Computed values

When Al9As8N [P1] is calculated with r²SCAN, the formation energy is -0.6 eV/atom.

We ran r²SCAN on BiIrO4 [C2/c] and found that its largest atomic moment is 0.53 μB, its magnetisation is 0.00 T, its size of the spin polarisation at Fermi level is 0.00 % and its lead of parallel spins over the best other order is -12 meV per magnetic atom.

When orthorhombic MoDy<sub>3</sub>O<sub>7</sub> [No. 20] is calculated with HSE06 (remark: 4f levels left out), the calculated least direct gap is 1.38 eV.

We ran r²SCAN on CePd2Zn9 [I41/amd] and found that its volume is 16 Å³/atom.

We ran r2SCAN+rVV10 on orthorhombic Bi<sub>2</sub>InAu<sub>3</sub> [No. 63] and found that its net magnetic moment is 0.0 μB/atom.

We ran HISS on cubic ordered Ga<sub>0.875</sub>Al<sub>0.125</sub>As [No. 216] and found that its calculated band gap by HISS is 1.84 eV.

We ran r²SCAN on the monoclinic Ho<sub>3</sub>CO<sub>2</sub> (100) surface [No. 15] and found that its work function is 3.3 eV.

When trigonal Zn<sub>4</sub>Rh<sub>2</sub>Li<sub>3</sub> [No. 164] is calculated with BEEF-vdW, the density is 6.37 g/cm³, the energy above competing phases is 2 meV/atom and the states at Fermi level is 0.34 per eV per atom.

When Ag4P2S7 (C2/c) is measured, the density is 4.36 g/cm³ (monoclinic, X-ray density, X-ray diffraction). When monoclinic Ag<sub>4</sub>P<sub>2</sub>S<sub>7</sub> [No. 15] is calculated with r2SCAN+rVV10, the density is 4.43 g/cm³, the energy above competing phases is -5 meV/atom and the cohesive energy is 3.43 eV/atom.

When orthorhombic InZnAgSe<sub>3</sub> [No. 20] is calculated with r2SCAN+rVV10, the density is 5.65 g/cm³, the energy above competing phases is 15 meV/atom and the cohesive energy is 3.19 eV/atom.

When tetragonal GaHg<sub>2</sub>AgSe<sub>4</sub> [No. 121] is calculated with r²SCAN, the energy of the cheapest swap of two unlike atoms is 0.17 eV.

Experiment gives Cr (bcc, Im-3m) a mean surface energy of 2.32 J/m² (best value, extrapolated to 0 K). We ran r²SCAN on the (100) surface of Cr [Pm-3n] (no spin) and found that its surface energy is 3.7 J/m2.

When VBr3 [R-3] is calculated with r2SCAN+rVV10, the shear modulus is 12 GPa and the Young's modulus is 29 GPa.

When monoclinic Al<sub>7</sub>Au<sub>4</sub>Y<sub>3</sub> [No. 12] is calculated with r²SCAN, the net magnetic moment is 0.0 μB/atom.

We ran r²SCAN on GaZr31N32 [Pm-3m] and found that its net magnetic moment is 0.0 μB/atom.

When the (201) surface of Ag5Ga2 [C2/c] is calculated with r²SCAN, the surface energy is 0.8 J/m2.

We ran r²SCAN on the cubic Co<sub>6</sub>Y<sub>12</sub>Te (110) surface [No. 204] and found that its adsorption energy of whole CH4 in r2SCAN is -0.19 eV.

When hexagonal BiNi<sub>3</sub>La<sub>3</sub> [No. 176] is calculated with r2SCAN+rVV10, the mean energy of a set of vacancies is 1.84 eV.

We ran G₀W₀@r2SCAN on HoTaO4 [P2/c] (remark: 4f levels left out) and found that its calculated band gap by G0W0 is 6.30 eV.

When orthorhombic Zr<sub>3</sub>MgO [No. 63] is calculated with PBEsol, the bulk modulus is 109 GPa.

We ran r²SCAN on the cubic Pd<sub>3</sub>Gd (111) surface [No. 221] and found that its surface energy is 1.4 J/m2.

When tetragonal SnZn<sub>2</sub>GeAs<sub>4</sub> [No. 82] is calculated with HSE06, the calculated band gap is 0.9 eV.

When the (105) surface of Fe3Pt2 [I4/mmm] is calculated with r²SCAN, the adsorption energy of whole H2S in r2SCAN is -0.62 eV.

As measured, MgWO4 (wolframite, P2/c) has a bulk modulus of 160 GPa (powder, high-pressure x-ray diffraction). We ran r²SCAN on MgWO4 [Cmmm] and found that its bulk modulus is 155 GPa.

We ran r²SCAN on the orthorhombic Fe<sub>4</sub>YSi<sub>2</sub> (121) surface [No. 58] and found that its work function is 4.1 eV.

When the orthorhombic Cu<sub>2</sub>SiSeS<sub>2</sub> (100) surface [No. 44] is calculated with r²SCAN, the ionization energy is 5.4 eV.

We ran HSE06 on monoclinic Sn<sub>2</sub>Zn<sub>2</sub>As<sub>3</sub>P [No. 5] and found that its calculated least direct gap is 0.91 eV.

We ran r²SCAN on SrTi(PO4)2 [C2/c] and found that its net magnetic moment is 0.0 μB/atom.

When BaCo2V2O8 [I41/acd] is calculated with r2SCAN+U, the largest atomic moment is 2.59 μB, the magnetisation is 0.00 T and the lead of parallel spins over the best other order is -12 meV per magnetic atom.

When Zr3NbC4 [R-3m] is calculated with r2SCAN, at 300 K with vibrations, the volume at 300 K with vibrations by r2SCAN is 12.68 Å³ per atom.

We ran PBEsol on hexagonal PdLiSb [No. 194] and found that its formation energy is -0.6 eV/atom.

When hexagonal GaSr<sub>3</sub>N<sub>3</sub> [No. 176] is calculated with HSE06, the calculated band gap is 1.4 eV.